Simulation summary

With PBE+D3(BJ), we obtain for As5P3O12 (P1) a volume of 15.0 Å3/atom. Calculations on Ni5MnCoFe7 (P4mm) with PET-OMat-S (machine-learned potential) yield a volume of 11.1 Å3/atom. With PBE, we obtain for Al2InP3 (P3m1) a volume of 22.6 Å3/atom. Calculations on K5NaSe3 (P-62m) with PBE yield a volume of 37.3 Å3/atom. Calculations on CoBaSO (Cmcm) (uniaxial strain ∥ [010]: +0.75%) with CHGNet 0.3.0 (machine-learned potential) yield a volume of 20.2 Å3/atom. Calculations on SnCoH3 (Cmcm) (uniaxial strain ∥ [001]: +1.5%) with PBE+D3(BJ) yield a volume of 10.1 Å3/atom. With SevenNet-0 (machine-learned potential), we obtain for SbFeO2F2 (C2/c) (+2% biaxial strain in the (100) plane) a volume of 14.3 Å3/atom. In the lab, unstrained SbFeO2F2 (C2/c) shows a volume of 13.15 Å³/atom (293 K, diffraction). Calculations on tin dioxide (SnO2) (P6222) (pressurized to 6 GPa) with CHGNet 0.3.0+D3(BJ) (machine-learned potential) (remark: doubtful: it relaxed to a cell whose proportions differ from the given one's by over 8%) yield a volume of 18.1 Å3/atom. Experimentally, SnO2 (P42/mnm) at ambient pressure has a volume of 11.91 Å³/atom (diffraction). With PBE+D3(BJ), we obtain for ReMoSe4 (P-6m2) a volume of 19.3 Å3/atom. With LDA, we obtain for Ge9Si (R3m) (ε_biax = -1.2% in the (0001) plane) a volume of 21.2 Å3/atom. Calculations on Hg2STe (P3m1) with Stillinger-Weber (force field) yield a volume of 29.0 Å3/atom. With PBEsol, we obtain for Nb5TaN6 (Pmm2) a volume of 10.6 Å3/atom. With PBEsol, we obtain for B2 ScRu (Pm-3m) a volume of 15.9 Å3/atom. When it is measured, the volume is 16.43 Å³/atom (diffraction). Calculations on Cd2SrAs2 (P-3m1) with PET-MAD-S 1.6 (machine-learned potential) yield a volume of 25.8 Å3/atom. Calculations on zirconium ditelluride (ZrTe2) (P-3m1) with PBE+D3(BJ) yield a volume of 28.4 Å3/atom. Calculations on NiPdGeSi (Pm) with SevenNet-0 (machine-learned potential) yield a volume of 14.3 Å3/atom. Calculations on cubic zirconium nitride with PBE yield a volume of 12.2 Å3/atom. Measurements on ZrN (Fm-3m) find a volume of 11.99 Å³/atom (diffraction). With PBEsol, we obtain for TaPt3 (Pmmn) (-1% biaxial strain in the (001) plane) a volume of 15.2 Å3/atom. Experiment gives unstrained TaPt3 (Pmmn) a volume of 15.39 Å³/atom (diffraction). Calculations on Ti4CN3 (Pm-3m) with PBEsol yield a volume of 9.4 Å3/atom. Calculations on TiVSi4 (F222) with r2SCAN yield a volume of 13.2 Å3/atom. Calculations on Nb7Zr (P2/m) (ε_biax = -0.75% in the (100) plane) with PBEsol yield a volume of 17.9 Å3/atom. With PET-MAD-S 1.6 (machine-learned potential), we obtain for Ti2HfSr3O9 (Cmmm) (pressurized to 2 GPa) a volume of 12.5 Å3/atom. With rev-vdW-DF2, we obtain for CrTi2S2Se4 (P3m1) a volume of 20.0 Å3/atom. With PBE, we obtain for palladium (Pd) (Cmcm) a volume of 16.2 Å3/atom. Experimentally, Pd (Fm-3m) has a volume of 14.75 Å³/atom (diffraction). Calculations on In2AlAsSb2 (Cm) with SevenNet-0 (machine-learned potential) yield a volume of 31.9 Å3/atom. With PET-OMat-S (machine-learned potential), we obtain for Sn2Pd2Eu (P4/nmm) a volume of 23.4 Å3/atom. With vdW-DF-cx, we obtain for GeSc4Te7 (P-3m1) (+0.8% biaxial strain in the (0001) plane) a volume of 29.4 Å3/atom. Calculations on LuYO3 (P3m1) with PBE yield a volume of 13.4 Å3/atom. Calculations on WSnO5 (Pmn21) with PET-OMat-S (machine-learned potential) (remark: doubtful) yield a volume of 14.6 Å3/atom. With PBE+D3, we obtain for rock-salt cadmium telluride (Fm-3m) a volume of 27.5 Å3/atom. In the lab, CdTe (F-43m) shows a volume of 34.01 Å³/atom (diffraction). Calculations on AlGaInSb3 (P3m1) (uniaxial strain ∥ [1-100]: +1.5%) with PBE yield a volume of 32.4 Å3/atom. With PBE, we obtain for PbCdPt3Ca3 (R-3m) a volume of 23.7 Å3/atom.